First-principles data

Compound, Space group, System, Functional, Result, measured
GaNaK2I4, #10, -, r2SCAN meta-GGA, a-axis length 8.356 Å; b 4.809 Å; unit cell dimension c 8.382 Å; β angle of the conventional unit cell 109.3 °, -
NiSi2, #225, "Rh_Ni defect, 1 in every 8 substituted", r2SCAN meta-GGA, a-axis length 5.416 Å; average distance from the dopant site to its 8 nearest neighbors 2.394 Å; relative change in volume per atom 1.492 %, -
InCaGe, #194, -, r2SCAN meta-GGA, a-axis length 4.464 Å; unit cell dimension c 17.59 Å, -
Ti3S5Te, #156, "P_Te defect, 1 in every 4 substituted", r2SCAN+D3(BJ), a-axis length 3.430 Å; unit cell dimension c 17.72 Å; average distance from the dopant site to its 3 nearest neighbors 2.438 Å; relative change in volume per atom -1.290 %, -
SnCuPd2, #123, -, r2SCAN meta-GGA, a-axis length 4.028 Å; unit cell dimension c 3.786 Å, -
3C-Ag, -, -, r2SCAN meta-GGA, a-axis length 4.104 Å; calculated density 10.37 g/cm3; average nearest-neighbor distance 2.902 Å; minimum interatomic distance 2.902 Å, "a = 4.086 Å (fcc, 298 K), density = 10.49 g/cm³ (at STP)"
Pd4V3, #65, "Ag_Pd defect (15-fold site), 1 in every 16 substituted", r2SCAN meta-GGA, a-axis length 4.802 Å; b 8.316 Å; unit cell dimension c 4.958 Å; average distance from the dopant site to its 15 nearest neighbors 2.920 Å; relative change in volume per atom 0.475 %, -
M'-type TaGdO4, -, -, GGA-PBEsol, a-axis length 5.155 Å; b 5.476 Å; unit cell dimension c 5.336 Å; calculated density 8.933 g/cm3; average nearest-neighbor distance 1.986 Å; β angle of the conventional unit cell 96.99 °, a = 5.17 Å (on the paper's own axes)
SnAuBa, #187, -, GGA-PBEsol, a-axis length 4.858 Å; unit cell dimension c 4.321 Å; calculated density 8.518 g/cm3; average nearest-neighbor distance 3.050 Å; minimum interatomic distance 2.805 Å, -
L12 Ni3Si, -, "Ir_Si defect, 1 in every 8 substituted", r2SCAN meta-GGA, a-axis length 3.483 Å; average distance from the dopant site to its 12 nearest neighbors 2.501 Å; relative change in volume per atom 1.588 %, -
Ga4InP2As3, #119, -, r2SCAN meta-GGA, a-axis length 4.008 Å; unit cell dimension c 28.40 Å, -
Zn2CdMgO4, #6, -, r2SCAN meta-GGA, a-axis length 5.321 Å; b 3.314 Å; unit cell dimension c 5.845 Å; β angle of the conventional unit cell 90.50 °, -
Sn3Ni2, -, "(0001) surface slab, ≈12-Å-thick layer", GGA-PBEsol, a-axis length 4.148 Å; average nearest-neighbor distance 2.554 Å; out-of-plane distance between the outermost atoms 10.40 Å, -
MoW3S4Se2Te2, #156, -, r2SCAN+rVV10, a-axis length 3.286 Å; unit cell dimension c 26.18 Å, -
TlLiSSe, #24, "Zn_Li defect, doped with 10% zinc", r2SCAN meta-GGA, a-axis length 5.797 Å; b 5.931 Å; unit cell dimension c 11.90 Å; average distance from the dopant site to its 4 nearest neighbors 2.408 Å; relative change in volume per atom 0.489 %, -
Co3AsO8, #166, "Bi_As defect, 1 in every 4 substituted", r2SCAN meta-GGA, a-axis length 5.585 Å; unit cell dimension c 14.16 Å; average distance from the dopant site to its 6 nearest neighbors 2.145 Å; relative change in volume per atom 3.441 %, -
ScY12La3, #123, -, r2SCAN meta-GGA, a-axis length 5.121 Å; unit cell dimension c 20.46 Å, -
InAlPSb, P3m1, "Zn substituting for Al, 1 in 9", r2SCAN meta-GGA, a-axis length 4.243 Å; unit cell dimension c 7.027 Å; average distance from the dopant site to its 4 nearest neighbors 2.549 Å; relative change in volume per atom -0.426 %, -
Al4PAs3, P3m1, "Se substituting for As (site 2 of 3), 1 in 12", r2SCAN meta-GGA, a-axis length 3.983 Å; unit cell dimension c 13.01 Å; average distance from the dopant site to its 4 nearest neighbors 2.544 Å; relative change in volume per atom 0.213 %, -
Ir4Ba3Ge16, #69, -, r2SCAN meta-GGA, a-axis length 9.281 Å; b 9.281 Å; unit cell dimension c 22.32 Å, -
Rh3Ti5, #193, "Mo_Ti defect (8-fold site), 1 in every 20 substituted", r2SCAN meta-GGA, a-axis length 7.574 Å; unit cell dimension c 5.048 Å; average distance from the dopant site to its 8 nearest neighbors 2.616 Å; relative change in volume per atom 0.126 %, -
AuNi8, #139, "Pd_Ni defect (next to 2 Au and 10 Ni), doped with 12.5% palladium", r2SCAN meta-GGA, a-axis length 7.677 Å; unit cell dimension c 3.635 Å; average distance from the dopant site to its 12 nearest neighbors 2.608 Å; relative change in volume per atom 4.954 %, -
GaCo2Nb2Sb, #122, -, r2SCAN meta-GGA, a-axis length 5.817 Å; unit cell dimension c 11.60 Å; calculated density 8.378 g/cm3; average nearest-neighbor distance 2.481 Å; minimum interatomic distance 2.463 Å, -
ZnCaGe, #194, -, r2SCAN meta-GGA, a-axis length 4.256 Å; unit cell dimension c 8.271 Å, -